Simulation summary

When YAuGe (space group P63mc) is calculated with RPBE, the longitudinal sound speed cl is 3.94 km s⁻¹, the transverse sound velocity is 2.16 km s⁻¹ and the T_Debye is 256 K. Experiment gives YAuGe (P63mc) a Debye temperature of 289 K (calorimetric, T^3 term of the low-temperature specific heat).
When EuAuSb (space group P63/mmc) is calculated with PBE+D3, the longitudinal sound speed cl is 3.10 km s⁻¹, the transverse sound velocity is 1.72 km s⁻¹ and the T_Debye is 191 K.
When CuInTe2 (space group I-42d) is calculated with AM05, the longitudinal sound speed cl is 3.56 km s⁻¹, the transverse sound velocity is 1.88 km s⁻¹ and the T_Debye is 200 K. Measurements on it find a longitudinal speed of sound of 3.516 km/s (polycrystal, 295 K, ultrasonic pulse-echo), a transverse speed of sound of 1.853 km/s (polycrystal, 295 K, ultrasonic pulse-echo) and a Debye temperature of 195 K (chalcopyrite).
When LaTi2Al20 (space group Fd-3m) is calculated with vdW-DF2, the longitudinal sound speed cl is 6.68 km s⁻¹, the transverse sound velocity is 4.09 km s⁻¹ and the T_Debye is 512 K.
We ran rVV10 on BaIrO3 (space group Pm-3m) and found that its longitudinal sound speed cl is 5.17 km s⁻¹, its transverse sound velocity is 2.59 km s⁻¹ and its T_Debye is 362 K. In the lab, BaIrO3 (3C) shows a Debye temperature of 335 K (calorimetric, low-temperature specific heat).
We ran r2SCAN+D3 on rock-salt YS (space group Fm-3m) and found that its longitudinal sound speed cl is 5.95 km s⁻¹, its transverse sound velocity is 3.22 km s⁻¹ and its T_Debye is 367 K. Experimentally, YS (Fm-3m) has a longitudinal speed of sound of 5794 m/s (NaCl type, polycrystal), a transverse speed of sound of 3.18 km/s (from the elastic constants, on a single crystal) and a Debye temperature of 387 K (NaCl structure, from elastic constants, from measured elastic constants).
When tetradymite-type Sb2Te2Se (space group R-3m) is calculated with r²SCAN, the longitudinal sound speed cl is 2.62 km s⁻¹, the transverse sound velocity is 1.55 km s⁻¹ and the T_Debye is 146 K.
When beta-Mg2Si is calculated with PBEsol, the longitudinal sound speed cl is 7.68 km s⁻¹, the transverse sound velocity is 4.82 km s⁻¹ and the T_Debye is 572 K. When it is measured, the Debye temperature is 450 K (300 K).